MACE-MPA-0 (machine-learned potential) predicts that NiO (R-3m) has a shear modulus (Hill average) of 116.8 GPa, a Young's modulus (Hill average) of 293.1 GPa, a Poisson's ratio (Hill average) of 0.255, a longitudinal speed of sound in a polycrystal of 7.409 km/s, a transverse speed of sound in a polycrystal of 4.250 km/s and an elastic Debye temperature of 661.6 K. Experiment gives it a shear modulus of 90.5 GPa (trigonal, single crystal, 296 K, Hill average from single-crystal constants, ultrasonic pulse), a Young's modulus of 231.9 GPa (single crystal, 298 K, Voigt-Reuss-Hill average of measured pseudocubic elastic constants), a Poisson's ratio of 0.278 (trigonal, single crystal, 296 K, Hill average from single-crystal constants, ultrasonic pulse), a longitudinal speed of sound of 6.58 km/s (trigonal, single crystal, 296 K, Hill average from single-crystal constants, ultrasonic pulse), a transverse speed of sound of 3.614 km/s (trigonal, single crystal, 300 K, Hill average from single-crystal constants, ultrasonic pulse) and a Debye temperature of 571.8 K (trigonal, single crystal, 300 K, from elastic constants, ultrasonic pulse).
DFT-PBE gives Pb2ZrSnO6 (Pmm2) (+0.75% uniaxial strain along [100]) a volume of 14.7 Å³ per atom.
PW91 gives MnFe<sub>2</sub>Ni<sub>3</sub> (P2/m) a net moment of 1.73 μB per atom.
MACE-MPA-0 (machine-learned potential) gives Cs<sub>2</sub>Ge<sub>2</sub>Cl<sub>3</sub>I<sub>3</sub> (P-4m2) a lowest optical phonon at the zone centre (negative if imaginary) of -178.2 cm⁻¹.
mBJ predicts that Ba<sub>2</sub>TiSnO<sub>6</sub> (Fm-3m) has a mean electron mass of 0.49 electron masses.
DFT-PBE predicts that Pb<sub>6</sub>SnSe<sub>7</sub> (R-3) has a volume of 29.7 Å³ per atom.
PET-OMAD-S (machine-learned potential) gives Zn<sub>3</sub>P<sub>2</sub> (Ia-3) (under an applied pressure of 10 GPa) a volume of 16.2 Å³ per atom. When Zn3P2 (P42/nmc) at ambient pressure is measured, the volume is 18.59 Å³/atom (diffraction).
DFT (LDA) predicts that K<sub>2</sub>TaNbO<sub>6</sub> (P4/mmm) (under uniaxial strain of +1.5% in the [100] direction) has an energy relative to the unstrained cell of 3.678 meV/atom and a uniaxial stress, positive in tension of 6.235 GPa.
DFT (LDA) predicts that InI (Cmcm) has a lowest optical phonon at the zone centre (negative if imaginary) of 23.17 cm⁻¹.
SevenNet-0 (machine-learned potential) predicts that CaTa<sub>2</sub>O<sub>6</sub> (P4<sub>2</sub>/mnm) has a bulk modulus of 172 GPa.
MACE-MPA-0 (machine-learned potential) gives KTiHf<sub>2</sub>O<sub>6</sub> (C2/m) a lowest optical phonon at the zone centre (negative if imaginary) of -57.27 cm⁻¹.
MACE-MPA-0 (machine-learned potential) gives Mn<sub>8</sub>CN (Fm-3m) (remark: without LO-TO splitting) a top optical phonon of 667 cm⁻¹.
PET-OMat-S (machine-learned potential) predicts that AgIn (P-6m2) has a volume of 21.5 Å³ per atom.
PET-OMat-S (machine-learned potential) predicts that RuNi<sub>5</sub>Cu<sub>2</sub>Al<sub>8</sub> (Cmmm) has an energy of formation of -0.56 eV per atom.
PBE+U gives TlFeZrF<sub>7</sub> (Cmcm) a largest spin moment on one atom of 3.800 μB.
DFT-PBEsol gives MoAl (Cmmm) a lowest optical phonon at the zone centre (negative if imaginary) of 75.93 cm⁻¹.
r2SCAN+D3(BJ) predicts that CuSn<sub>3</sub>O<sub>4</sub> (Pmm2) has a theoretical band gap of 0.00 eV.
HSE06@PBE gives CaHgOS (P63mc) (+1.6% biaxial strain in the (0001) plane, other dimensions held) a theoretical smallest direct gap of 1.736 eV.
DFT-PBE gives Hf9Ru4Fe (P63/mmc) an energy of formation of -0.39 eV per atom.
rev-vdW-DF2 gives a 2D sheet of Sb<sub>2</sub>Se<sub>2</sub>Te (+4.5% in-plane biaxial strain) a lowest optical phonon at the zone centre (negative if imaginary) of 38.69 cm⁻¹.
DFT-PBE predicts that LiFe6P4 (P-6m2) has a net moment of 0.55 μB per atom.
DFT-PBEsol predicts that θ-Al<sub>2</sub>O<sub>3</sub> (-4.5% (001) biaxial strain, out-of-plane dimension fixed) has an energy relative to the unstrained cell of 54.23 meV/atom, a mean in-plane stress, positive in tension of -21.27 GPa and a hole mass (harmonic mean over directions) of 4.174 m_e.
DFT-PBEsol gives LiPtF<sub>6</sub> (R-3) (biaxial ε<sub>∥</sub> = +0.75%, (0001) plane) a density of states within about 0.2 eV of the Fermi level of 0.966 states/eV per atom, an energy relative to the unstrained cell of -0.258 meV/atom and a mean in-plane stress, positive in tension of 0.218 GPa.
DFT-PBEsol gives Hf<sub>2</sub>N<sub>2</sub>S (P6<sub>3</sub>/mmc) (biaxial ε<sub>∥</sub> = -1.5%, (0001) plane) a hole mass (harmonic mean over directions) of 0.414 m_e, an energy relative to the unstrained cell of 8.137 meV/atom and a mean in-plane stress, positive in tension of -6.287 GPa.